Within GW (G0W0 from PBE), In2GaAlN4 (Cm) is found to have a calculated minimum direct energy gap of 1.307 eV. Within LDA, a two-dimensional crystal of GeS (in the GeSe lattice) (remark: doubtful) is found to have an electron effective mass m* of 0.26 m_0. PtCo₃Si₄ (R3) was studied in r²SCAN+rVV10 (remark: doubtful: it includes the strain energy of another functional's geometry), where its formation energy from the elements equals -0.43 eV per atom. In₄Se₃S (P6̄m2) was studied in LDA (remark: doubtful: the gap is so narrow that the bands may be inverted), where its electron effective mass m* equals 0.05 m_0. Li₂GeO₃ (Cmc2₁) ((010)-plane biaxial strain: -0.5%) was studied in PET-OMat-S+D3(BJ) (machine-learned potential), where its energy relative to the unstrained structure equals 0.243 meV/atom and its average in-plane stress (tensile positive) equals -0.736 GPa. Within PBE, Cu₂ZnZrS₄ (I4̄) is found to have a ρ of 4.211 g/cm^3, a mean NN distance of 2.345 Å, a lattice parameter a of 5.432 Å, a lattice constant c of 11.01 Å and a mean bond length between the Zr site and its 4 nearest neighbours of 2.444 Å. trirutile CoTa₂O₆ was studied in PBEsol, where its ρ equals 8.438 g/cm^3, its mean NN distance equals 1.990 Å, its lattice parameter a equals 4.753 Å, its lattice constant c equals 9.003 Å and its mean bond length between the Co site and its 6 nearest neighbours equals 2.075 Å. Experiment gives it a = 4.74, c = 9.18 Å (tetragonal, FeTa2O6 type). Within MACE-MPA-0 (machine-learned potential), Ag3Cu3Sn2 (Pm) is found to have a formation energy from the elements of 0.05 eV per atom. Ni₂Al (P3̄m1) was studied in SevenNet-l3i5 (machine-learned potential), where its average volume per atom equals 11.5 Å3/atom. CrMoO₆ (P4/mmm) was studied in PET-OMAD-S (machine-learned potential), where its average volume per atom equals 12.6 Å3/atom. CrNiTe₂ (P3̄m1) was studied in AM05, where its magnetic moment per atom equals 0.66 μ_B/atom. Within HSE03, CaLa₄HgSe₈ (I4̄) is found to have a calculated minimum direct energy gap of 1.004 eV. Within revTPSS, LaIrGe (I4₁md) is found to have a near-Fermi-level density of states (DOS, window half-width ≈ 0.2 eV) of 0.538 states/eV per atom. Within PBE+D3(BJ), HfSnS₂Se₂ (P3m1) ((0001)-plane biaxial strain: -3%) is found to have a lattice parameter a of 3.591 Å, a lattice constant c of 12.18 Å, a ρ of 6.339 g/cm^3, a mean NN distance of 2.581 Å, a shortest Se–X distance (X in the first shell) of 2.659 Å and a largest Se–ligand distance in the first coordination shell of 2.661 Å. Within PET-OMAD-S (machine-learned potential), hexagonal diamond Si (uniaxially strained by +1.6% along [0001]) (remark: without LO-TO splitting) is found to have a highest phonon wavenumber at q = 0 (without LO–TO splitting) of 497 cm^-1. Experiment gives unstrained Si (4-layer polytype, P63/mmc) a highest zone-centre phonon of 516 cm⁻¹ (powder, Raman at room temperature). Within revPBE, Au₂AlSn (P6̄m2) (uniaxially strained by -1.5% along [0001]) is found to have a wavenumber of the lowest-lying optical phonon at the Brillouin zone centre (negative if imaginary) of 45.04 cm^-1. cristobalite-type BPO4 (I-4) was studied in GW (G0W0 from PBE), where its calculated energy band gap equals 10.32 eV. Within PBEsol, NaHF₂ (R3̄m) (remark: without LO-TO splitting) is found to have a highest phonon wavenumber at q = 0 (without LO–TO splitting) of 1709 cm^-1. In the lab, NaHF2 (R-3m) shows a highest zone-centre phonon of 1500 cm⁻¹ (A2u, HF2 asymmetric stretch, broad band, vibrational and neutron spectroscopy). Within PBE+D3(BJ), Ga₄TeSeS₂ (P3m1) is found to have an electron effective mass m* of 0.13 m_0. Cd2SeTe (P-3m1) was studied in PBE+D3(BJ), where its near-Fermi-level density of states (DOS, window half-width ≈ 0.4 eV) equals 0.259 states/eV per atom. Within PBEsol, Zr₂CTl MAX phase (in the Zr₂CSn lattice) is found to have an elastic stiffness coefficient c33 of 263.1 GPa, an elastic stiffness coefficient c44 of 79.12 GPa, a polycrystalline Poisson's ratio ν (Hill average) of 0.248, a polycrystalline longitudinal sound velocity of 5.318 km/s, a v_t (polycrystal) of 3.079 km/s and a Debye temperature from elastic constants of 391.2 K. NbSbI (P3m1) (in the NbAsI lattice) was studied in LDA, where its calculated energy band gap equals 0.00 eV. Within PET-OMAD-S (machine-learned potential), GaAl5N4As2 (P3m1) is found to have a modulus of rigidity (Hill average) of 49.08 GPa, an aggregate Young's modulus Y (VRH) of 129.9 GPa, an elastic stiffness coefficient c11 of 172.6 GPa, an elastic stiffness coefficient c12 of 93.30 GPa, an elastic stiffness coefficient c13 of 83.10 GPa and an elastic stiffness coefficient c33 of 247.2 GPa. Within MACE-MPA-0+D3(BJ) (machine-learned potential), GaVC₂ (P3m1) (uniaxially strained by -1.5% along [0001]) is found to have an average volume per atom of 11.6 Å3/atom. zinc-blende CdTe (F4̄3m) was studied in PET-OMat-S (machine-learned potential), where its average volume per atom equals 36.4 Å3/atom. Experiment gives CdTe (F-43m) a volume of 34.01 Å³/atom (diffraction). Within PET-OMat-S (machine-learned potential), α-quartz SiO2 (P3121) (remark: without LO-TO splitting) is found to have a highest phonon wavenumber at q = 0 (without LO–TO splitting) of 1134 cm^-1. When it is measured, the highest zone-centre phonon is 1157 cm⁻¹ (1.5 K, infrared reflectivity fit). Within PBE+D3(BJ), Zr₂Br₃Cl₅ (P1) ((001)-plane biaxial strain: +2%) is found to have a largest Zr–ligand distance in the first coordination shell of 2.820 Å and a (001) out-of-plane strain of -1.492 %. SnGeSi2O8 (P1) (-0.5% biaxial strain in the (001) plane) was studied in PBE, where its electron effective mass m* equals 0.66 m_0. Within vdW-DF2, Ba2ZrPbO6 (P4/mmm) (+2% uniaxial strain along [110]) is found to have a calculated energy band gap of 0.00 eV. Within rev-vdW-DF2, GaAlBN₃ (Cm) (remark: doubtful) is found to have a m_h* (harmonic average over directions) of 0.867 m_0. Within SevenNet-l3i5 (machine-learned potential), Co₂Ni₂SnGe (P3m1) is found to have a formation energy from the elements of -0.12 eV per atom. Within rVV10, TiPtSe₄ (P2/m) is found to have an average volume per atom of 22.6 Å3/atom.